DFT results

r2SCAN+rVV10 gives the (100) face of monoclinic AuAsTe (C2/m, #12) (11.5-Å-thick slab) a density of states within about 0.2 eV of the Fermi level of 0.137 states/eV per atom.

r2SCAN+rVV10 predicts that tetragonal NiMgSi (P4/nmm, #129) has a density of states within about 0.2 eV of the Fermi level of 0.495 states/eV per atom.

rVV10 gives an ultrathin sheet of monoclinic HfSbSe4 (C2/m, #12) (4 monolayers) a density of states within about 0.2 eV of the Fermi level of 0.465 states/eV per atom.

DFT (r2SCAN) gives the (010) face of monoclinic CoLaC (P21/c, #14) (12.5-Å-thick slab) a density of states within about 0.2 eV of the Fermi level of 0.432 states/eV per atom.

AM05 gives the (010) face of orthorhombic Fe4Mn (Fmmm, #69) (5.9-Å-thick slab) (remark: doubtful) a density of states within about 0.2 eV of the Fermi level of 1.223 states/eV per atom, a spin polarisation near the Fermi level of -10.15 % and a largest spin moment on one atom of 2.581 μB.

BEEF-vdW predicts that tetragonal GaCu7Si2 (I4/mmm, #139) has a density of states within about 0.2 eV of the Fermi level of 0.288 states/eV per atom.

DFT-PBEsol gives a (100) film of HfWSi (about 10 Å thick, with Ta for the outermost Hf) a density of states within about 0.2 eV of the Fermi level of 0.684 states/eV per atom.

DFT (r2SCAN) gives the (11-20) face of rhombohedral Y4SeS2 (R-3m, #166) (9.6-Å-thick slab) a density of states within about 0.2 eV of the Fermi level of 0.724 states/eV per atom.

DFT-PBEsol predicts that a film with its surfaces parallel to the (10-10) planes of Zn3PtY3Si2 (~12 Å thick, indexed on the ordered crystal's axes) has a density of states within about 0.2 eV of the Fermi level of 0.501 states/eV per atom.

DFT-PBEsol gives hexagonal Ni3Ta (P63/mmc, #194) a density of states within about 0.2 eV of the Fermi level of 0.509 states/eV per atom.

DFT (r2SCAN) predicts that a film with its surfaces parallel to the (110) planes of Au4PdCa5 (≈8 Å thick, Au → Cu substitution at the outermost Au sites) has a density of states within about 0.2 eV of the Fermi level of 0.538 states/eV per atom.

hybrid DFT (HSE06) predicts that tetragonal Ga4CoSc5 (P4/mmm, #123) has a density of states within about 0.2 eV of the Fermi level of 0.283 states/eV per atom, a spin polarisation near the Fermi level of 25.43 % and a largest spin moment on one atom of 1.727 μB.

vdW-DF2 predicts that a film with its surfaces parallel to the (010) planes of Ru2Si (roughly 8 angstroms thick) has a density of states within about 0.2 eV of the Fermi level of 0.769 states/eV per atom.

DFT-PBEsol gives the (110) face of tetragonal AuMgBa2 (P4/mmm, #123) (8.5-Å-thick slab) a density of states within about 0.2 eV of the Fermi level of 1.113 states/eV per atom.

rVV10 predicts that the (10-10) face of trigonal Bi2Hg (P-3m1, #164) (11.7-Å-thick slab) has a density of states within about 0.2 eV of the Fermi level of 0.521 states/eV per atom.

Experimentally, Au2U (P6/mmm) has an ordered moment of 1 μB (for U, 2 K, magnetometry and neutron diffraction). PBEsol+SOC predicts that hexagonal Au2U (P6/mmm, #191) (remark: not the ground state) has a density of states within about 0.2 eV of the Fermi level of 1.809 states/eV per atom, a largest spin moment on one atom of 1.910 μB and a largest orbital moment on one atom, in size of 1.319 μB.

vdW-DF2 predicts that MnP-type nickel monosilicide has a density of states within about 0.2 eV of the Fermi level of 0.337 states/eV per atom.

DFT-PBEsol gives the (11-20) face of trigonal Zn2Cu2MgSr (P-3m1, #164) (8.6-Å-thick slab) (remark: doubtful) a density of states within about 0.2 eV of the Fermi level of 0.588 states/eV per atom.

r2SCAN+SOC gives the (010) face of orthorhombic PtNbSi (Pnma, #62) (9.5-Å-thick slab) a density of states within about 0.2 eV of the Fermi level of 0.653 states/eV per atom.

mBEEF predicts that the (101) surface of Sc5Pt4Zn (P4/mmm) (13.0 Å film) has a density of states within about 0.2 eV of the Fermi level of 0.597 states/eV per atom.

DFT (r2SCAN) gives the (11-20) face of rhombohedral Ga2IrBa (R-3m, #166) (4.3-Å-thick slab) a density of states within about 0.2 eV of the Fermi level of 0.639 states/eV per atom.

DFT (r2SCAN) gives the (101) face of tetragonal Ta2Ge (I4/mcm, #140) (10.0-Å-thick slab) a density of states within about 0.2 eV of the Fermi level of 0.673 states/eV per atom.

hybrid DFT (HSE06) gives the (100) face of tetragonal Al2PtSrSi (I4mm, #107) (8.4-Å-thick slab) a density of states within about 0.2 eV of the Fermi level of 0.246 states/eV per atom.

r2SCAN+SOC gives the (100) surface of MgTiIrPt (I-4m2) (6.2 Å film) a density of states within about 0.2 eV of the Fermi level of 0.694 states/eV per atom.

r2SCAN-L gives MgPd2Cu (Fm-3m) a density of states within about 0.2 eV of the Fermi level of 0.177 states/eV per atom and a mean Fermi velocity of 9.730 10⁵ m/s.

hybrid DFT (HSE06) predicts that the (100) face of orthorhombic dicalcium cuprate (Immm, #71) (4.8-Å-thick slab) has a density of states within about 0.2 eV of the Fermi level of 0.253 states/eV per atom.

vdW-DF3-opt2 predicts that the (110) face of tetragonal RhRuHf2 (P4/mmm, #123) (9.1-Å-thick slab) has a density of states within about 0.2 eV of the Fermi level of 0.483 states/eV per atom.

DFT (r2SCAN) predicts that a film with its surfaces parallel to the (010) planes of Ni3Pt3Co (~7 Å thick, indexed on the ordered crystal's axes) has a density of states within about 0.2 eV of the Fermi level of 0.980 states/eV per atom, a spin polarisation near the Fermi level of -64.84 % and a largest spin moment on one atom of 2.146 μB.

DFT-PBEsol gives the (110) face of cubic Zn2AgSc (Fm-3m, #225) (4.5-Å-thick slab) a density of states within about 0.2 eV of the Fermi level of 0.625 states/eV per atom.

hybrid DFT (HSE06) predicts that a film with its surfaces parallel to the (010) planes of Zn2AuPd6 (~11 Å slab cut parallel to {001} of the tetragonal parent structure, with Cu occupying the outermost Pd sites) has a density of states within about 0.2 eV of the Fermi level of 0.267 states/eV per atom.

HSE12s gives a film with its surfaces parallel to the (001) planes of Zn4Au2Zr3 (~14 Å slab cut parallel to {10-11} of the hexagonal parent structure, with Mg occupying the outermost Zn sites) a density of states within about 0.2 eV of the Fermi level of 0.499 states/eV per atom.

hybrid DFT (HSE06) predicts that the (001) face of monoclinic ZnRh2La2 (C2/c, #15) (7.7-Å-thick slab) has a density of states within about 0.2 eV of the Fermi level of 0.407 states/eV per atom.